Simulation summary

The (001) surface of rock-salt LuS (space group Fm-3m) (5.3 Å film) was studied in DFT (PBEsol), where its computed electronic band gap equals 0.00 eV. As measured, PtS2 (1T layered, P-3m1) has a band gap of 1.03 eV (few layers, film, 3.8 nm, 77 K, STS). A sheet of PtS2 (space group P-3m1) (1 layer) was studied in HSEsol, where its computed electronic band gap equals 2.69 eV. BaSr₂Zr₂SnO₉ (space group Cmmm, no. 65) was studied in rigid-ion Morse (force field), where its bulk modulus equals 171 GPa. As measured, TiSi2 (Fddd) has a work function of 4 eV (approximate mid-value of reported values). Within optB88-vdW, the (100) surface plane of C49-TiSi₂ (film 5.3 angstroms in thickness) is found to have an E_vac − EF of 4.51 eV. A (110) film of GaSb (about 9 Å thick, with P for the outermost Sb) was studied in DFT (PBE), where its electron affinity (EA) equals 4.32 eV. The (110) surface plane of BiTaO₄ (space group I4₁/amd, no. 141) (film 10.5 angstroms in thickness) was studied in DFT (PBEsol), where its electron affinity (EA) equals 4.36 eV. Within DFT (PBE), Si replacing Al (site 3 of 5) in GaAl₅As₄Sb₂ (space group P1, no. 1) (1-in-10 replacement) (remark: doubtful: it includes the strain energy of another functional's geometry) is found to have a substitution energy of 1.85 eV. Within HSE06@PBE, the (110) surface plane of ordered Sn₀.₅Ge₀.₅O₂ (space group I4₁md, no. 109) (film 7.0 angstroms in thickness) is found to have a computed smallest direct gap of 3.245 eV.